First-principles data

At the MACE-MPA-0 (machine-learned potential) level, orthorhombic cobalt silicide CoSi (space group Pnma) (+2.4% biaxial strain in the (001) plane) (remark: without LO-TO splitting) shows a highest optical phonon frequency at Γ of 362 1/cm. Measurements on unstrained CoSi (B20 cubic, P213) find a highest zone-centre phonon of 423.4 cm⁻¹ (single crystal, 40 K, inelastic neutron scattering).
At the r2SCAN+rVV10 level, monoclinic aluminum selenide Al₂Se₃ (space group Cc) shows a cell volume per atom of 24.8 A^3/atom. When it is measured, the volume is 24.63 Å³/atom (diffraction).